Task: estimate the PBEsol result for zinc telluride (No. 181).
Answer: lattice constant a 4.266 Å, lattice constant c 9.575 Å, density 6.371 g/cm³, mean distance to the nearest neighbour 2.664 Å and shortest distance between two atoms 2.664 Å
Measurements on ZnTe (zincblende, F-43m) find a density of 5.636 g/cm³.

Task: estimate the PBE result for SiGe (No. 8).
Answer: lattice constant a 13.15 Å, lattice constant b 3.971 Å and lattice constant c 5.607 Å

Q: What does r²SCAN give for rock-salt BaO (Fm-3m)?
A: The lattice constant a is 5.584 Å, the density is 5.850 g/cm³, the mean distance to the nearest neighbour is 2.792 Å and the shortest distance between two atoms is 2.792 Å.
In the lab, BaO (Fm-3m) shows a = 5.523 Å (face-centred cubic) and a density of 6.09 g/cm³ (halite, calculated from molar volume).

Task: estimate the PBE result for Cu2O (Pn-3m).
Answer: lattice constant a 4.300 Å
Experiment gives Cu2O (Pn-3m) a = 4.27 Å (cubic, 300 K).

Task: estimate the PBEsol result for KLiTe (P4/nmm) (under +1.5% of biaxial strain in the (001) plane).
Answer: lattice constant a 4.849 Å and lattice constant c 7.551 Å
Experiment gives unstrained KLiTe (P4/nmm) a = 4.839 Å (Guinier X-ray powder diffraction).

Task: estimate the PBE result for a Sb substitutional on S (Sb_S) (next to 4 Cd) in MgCd2S3 (No. 119) (1 of 15 replaced).
Answer: lattice constant a 4.161 Å, lattice constant c 17.76 Å, mean distance from the doped site to its 4 nearest neighbours 2.777 Å and change in volume per atom 2.382 %

Task: estimate the r²SCAN result for ZrO2 (Pca21).
Answer: lattice constant a 5.287 Å, lattice constant b 5.073 Å and lattice constant c 5.098 Å
As measured, it has a = 5.26, b = 5.068, c = 5.077 Å (diffraction, on the paper's own axes).

Q: What does PBE give for a Sn substitutional on vanadium (Sn_V) (4-fold site) in V3C2F (No. 115) (Sn doping level: 16.7%)?
A: The lattice constant a is 2.791 Å, the lattice constant c is 8.536 Å, the mean distance from the doped site to its 4 nearest neighbours is 2.404 Å and the change in volume per atom is 6.613 %.